ordered Hf₀.₅Ti₀.₅Au₄Zn₃ (space group Cmmm, orthorhombic) by GGA-PBEsol => volume 15.9 Å^3/atom
SrPb₃ (space group Pm3̄m, cubic) by optB88-vdW => volume 32.4 Å^3/atom; vs experiment: SrPb3 (P4/mmm): volume = 30.84 Å³/atom (diffraction)
CsRbAuCl (space group R3m, rhombohedral) by PET-OMAD-S (machine-learned potential) => volume 40.2 Å^3/atom
BaCoTaO₅ (space group C2/c, monoclinic) by GGA-PBEsol => volume 14.3 Å^3/atom
ScGa₃Al₃N₇ (space group Cm, monoclinic) by r²SCAN => volume 11.4 Å^3/atom
In₃Al₂BAs₆ (space group Cm, monoclinic) by PET-OMAD-S (machine-learned potential) => volume 23.7 Å^3/atom
Fe₂Nb₂O₇ (space group C2/m, monoclinic) by GGA-PBEsol => volume 13.1 Å^3/atom
Cu₂HgSnSe₂Te₂ (space group Fmm2, orthorhombic) by r²SCAN => volume 27.5 Å^3/atom
AlAsSiS (space group P3m1, trigonal) by r2SCAN+D4+SOC => volume 22.7 Å^3/atom
PdAgZnIn (space group F4̄3m, cubic) by GGA-PBEsol => volume 16.3 Å^3/atom
ordered LiAl₀.₅Ga₀.₅Te₁.₂₅Se₀.₇₅ (space group P1, triclinic) by PET-OMat-S (machine-learned potential) => volume 27.9 Å^3/atom
Mg2Zn4InGa3O12 (space group Pm) by LDA => volume 11.3 Å^3/atom
Lu₃Sb₃TeO₁₂ (space group P1, triclinic) by rev-vdW-DF2 => volume 13.7 Å^3/atom
Ni₃Si₄ (space group C2/m, monoclinic) by PET-OMat-S (machine-learned potential) => volume 12.8 Å^3/atom
Y₅Ru₄Ni (space group P4/mmm, tetragonal) by r²SCAN => volume 19.4 Å^3/atom
NiAgAl₂ (space group Fm3̄m, cubic) by LDA => volume 13.4 Å^3/atom
MgCN2 (space group Pnma) by r2SCAN+rVV10 => volume 10.4 Å^3/atom
RhPd6Pt2 (space group Immm) by GGA-PBEsol => volume 14.5 Å^3/atom
TiV2WN2 (space group Imm2) by PET-OMAD-S (machine-learned potential) => volume 11.3 Å^3/atom
TcPtO₄ (space group P2₁/c, monoclinic) by GGA-PBEsol => volume 10.7 Å^3/atom
LiO (dilithium peroxide) (space group C2/m, monoclinic) by GGA-PBEsol => volume 8.8 Å^3/atom; vs experiment: LiO (P63/mmc): volume = 8.47 Å³/atom (diffraction)
Y2RuNi (space group P4/mmm) by SevenNet-0 (machine-learned potential) => volume 19.8 Å^3/atom
GaBAl₃N₅ (space group Cm, monoclinic) by GGA-PBEsol => volume 9.7 Å^3/atom
Cu₉Co₂Sb (space group P3̄m1, trigonal) by GGA-PBEsol (remark: not the ground state) => volume 12.1 Å^3/atom